First-principles data

When the (11-20) surface of InScNP in R3m (7.5 Å film) is calculated with PBEsol, the electron affinity (EA) is 3.7 eV. When a two-dimensional (2D) nanosheet of ordered BiSbSe<sub>1.5</sub>Te<sub>1.5</sub> in Cm (2L) is calculated with r²SCAN+rVV10 (remark: doubtful), the electron affinity (EA) is 5.2 eV. When the (0 0 1) facet of rock-salt potassium fluoride (13.6 Å thick film) is calculated with PBE+D3(BJ), the electron affinity (EA) is 0.8 eV. We ran HSE06@PBE on the (1 0 0) facet of Ga<sub>2</sub>AlAs<sub>3</sub> in Imm2 (6.0 Å thick film) and found that its electron affinity (EA) is 4.7 eV. We ran PBE+D3(BJ) on the (10-10) facet of Ga<sub>3</sub>AlIn<sub>2</sub>N<sub>6</sub> in P31m (14.8 Å thick film) and found that its electron affinity (EA) is 4.2 eV. We ran WC on the (1 1 0) facet of tin(IV) sulfide in I-42d (11.7 Å thick film) and found that its electron affinity (EA) is 5.0 eV. Experimentally, SnS2 (P-3m1) has an electron affinity of 4.16 eV (single crystal, 300 K, slight surface contamination, possible band bending, XPS and IPES). We ran PBE+D3(BJ) on a two-dimensional (2D) nanosheet of InBiSb<sub>4</sub>Se<sub>6</sub>Te<sub>3</sub> (remark: doubtful) and found that its electron affinity (EA) is 4.7 eV. When the (0 0 1) facet of silicon in C2/m (d<sub>slab</sub> = 4.7 Å, hydrogen termination) is calculated with r2SCAN, the electron affinity (EA) is 3.3 eV. When the (0 1 0) facet of ScGaAlN<sub>3</sub> in Imm2 (4.4 Å thick film) is calculated with PBE, the electron affinity (EA) is 2.6 eV. When the (11-20) facet of magnesium silicon nitride in P3m1 (9.3 Å thick film) is calculated with PBE, the electron affinity (EA) is 3.0 eV. When the (1 1 0) facet of ordered Sc<sub>0.5</sub>In<sub>0.5</sub>N in P4/mmm (11.3 Å thick film) is calculated with HSE06, the electron affinity (EA) is 3.1 eV. When a two-dimensional (2D) nanosheet of antimony(III) selenide in Pnma (1 monolayer) is calculated with HSE06@PBE, the electron affinity (EA) is 4.1 eV. Measurements on Sb2Se3 (Pnma) find an electron affinity of 4.15 eV. We ran HSE06@PBE on a two-dimensional (2D) nanosheet of indium monoselenide in R3m (3L) and found that its electron affinity (EA) is 4.4 eV. As measured, InSe (layered, R3m) has an electron affinity of 4.45 eV (few layers). We ran PBEsol on the (11-20) facet of ordered In<sub>0.5</sub>Ga<sub>0.5</sub>Sb in P3m1 (4.5 Å thick film) and found that its electron affinity (EA) is 3.8 eV. When a two-dimensional (2D) nanosheet of hafnium disulphide is calculated with PBE, the electron affinity (EA) is 5.1 eV. When the (10-10) facet of wurtzite indium(III) antimonide (15.9 Å thick film) is calculated with PBEsol, the electron affinity (EA) is 4.1 eV. When InSb (zincblende, F-43m) is measured, the electron affinity is 4.6 eV (300 K). When the (1 0 0) facet of SrAgSeF in P4/nmm (6.3 Å thick film) is calculated with HSE06@PBE, the electron affinity (EA) is 2.9 eV. When a two-dimensional (2D) nanosheet of cadmium(II) chloride in P-4m2 (2L) is calculated with r²SCAN+D3(BJ), the electron affinity (EA) is 4.3 eV. We ran LDA on the (1 1 0) facet of chalcopyrite copper indium diselenide in I-42d (6.1 Å thick film) and found that its electron affinity (EA) is 4.7 eV. In the lab, CuInSe2 (chalcopyrite, I-42d) shows an electron affinity of 4.7 eV. We ran LDA on a two-dimensional (2D) nanosheet of ordered Mo<sub>0.5</sub>W<sub>0.5</sub>Te<sub>2</sub> in C2/m (4L) and found that its electron affinity (EA) is 4.1 eV. When a (11-20) thin film of lithium gallium sulfide (slab thickness of about 8 Å, indexed in the ordered cell, S atoms nearest the surface replaced with Te) is calculated with PBE+D3(BJ), the electron affinity (EA) is 4.0 eV. We ran PBE on the (1 1 0) facet of zinc telluride (10.7 Å thick film) and found that its electron affinity (EA) is 3.3 eV. Measurements on ZnTe (F-43m) find an electron affinity of 3.5 eV (300 K). When the (10-10) facet of wurtzite Si<sub>0.5</sub>Ge<sub>0.5</sub> (d<sub>slab</sub> = 6.8 Å, hydrogen termination) is calculated with SCAN, the electron affinity (EA) is 3.5 eV. We ran PBEsol on the (0 1 0) facet of tantalum(V) oxide in Cmmm (19.5 Å thick film) and found that its electron affinity (EA) is 4.8 eV. In the lab, Ta2O5 (phase not stated) shows an electron affinity of 3.3 eV. We ran LDA on a neutral vacancy on the Se sublattice in a sheet of gallium(II) selenide (supercell size: 36 atoms) (remark: doubtful) and found that its electron affinity (EA) is 4.7 eV. We ran HSE06@PBE on the (0 0 1) facet of monoclinic zirconium oxide in P2<sub>1</sub>/c (8.0 Å thick film) and found that its electron affinity (EA) is 2.5 eV. Experimentally, ZrO2 (phase not stated) has an electron affinity of 2.4 eV. When the (0 0 1) facet of scheelite hafnium germanate (5.2 Å thick film) is calculated with PBEsol, the electron affinity (EA) is 4.1 eV. When the (11-20) facet of ordered Ga<sub>0.4</sub>Al<sub>0.6</sub>As<sub>0.8</sub>Sb<sub>0.2</sub> in R3m (8.2 Å thick film) is calculated with r2SCAN, the electron affinity (EA) is 4.1 eV. When the (11-20) facet of ordered MgS<sub>0.5</sub>Se<sub>0.5</sub> in P3m1 (10.4 Å thick film) is calculated with PBEsol, the electron affinity (EA) is 3.4 eV. We ran PBE on a (001) thin film of hafnium dioxide (~13 Å thick, outermost O replaced by Se) and found that its electron affinity (EA) is 4.0 eV. When the (1 0 0) facet of ordered Ga<sub>0.2</sub>Al<sub>0.8</sub>P in I-4m2 (5.8 Å thick film) is calculated with PBE, the electron affinity (EA) is 5.1 eV. When a two-dimensional (2D) nanosheet of niobia in P2<sub>1</sub>/m (2L) is calculated with PBE+D2, the electron affinity (EA) is 6.4 eV. In the lab, Nb2O5 (phase not stated) shows an electron affinity of 4.25 eV.